[rev-vdW-DF2] TaNbSeSTe2 (No. 156), 2:2 superlattice (remark: doubtful: the average over energy may be far from the value at the Fermi level itself, and can even change the other way): density of states N(E) averaged over approximately E_F ± 0.4 eV = 0.761 states/eV per atom
[DFT (LDA)] rocksalt AlP (No. 225): density of states N(E) averaged over approximately E_F ± 0.4 eV = 0.304 states/eV per atom
[DFT-r2SCAN] AgCuPdSn (No. 6): density of states N(E) averaged over approximately E_F ± 0.4 eV = 0.317 states/eV per atom
[DFT (LDA)] Ta4NbVN6 (No. 174), 1:1 superlattice: density of states N(E) averaged over approximately E_F ± 0.4 eV = 0.164 states/eV per atom
[r²SCAN+D4] face-centered cubic Li: density of states N(E) averaged over approximately E_F ± 0.4 eV = 0.440 states/eV per atom, Drude plasma energy ħω_p averaged over directions = 6.941 eV, ⟨ρλ⟩ (orientational average) = 9.338 10⁻¹⁶ Ω m² [experiment: Li (Im-3m): plasma energy 6.4 eV (Drude fit to optical data)]
[MS2] Ta2HfNbV2C4 (No. 7), 2:2 superlattice: density of states N(E) averaged over approximately E_F ± 0.4 eV = 0.304 states/eV per atom
[DFT-r2SCAN] TiMoSiGe (No. 156), 1:1 superlattice: density of states N(E) averaged over approximately E_F ± 0.4 eV = 0.556 states/eV per atom
[PBE+D3(BJ)] MoVS2TeSe (P3m1), 2 + 2 superlattice: density of states N(E) averaged over approximately E_F ± 0.4 eV = 0.346 states/eV per atom, DOS spin polarization near E_F = -27.26 %, maximum spin magnetic moment on a single atom = 0.673 μ_B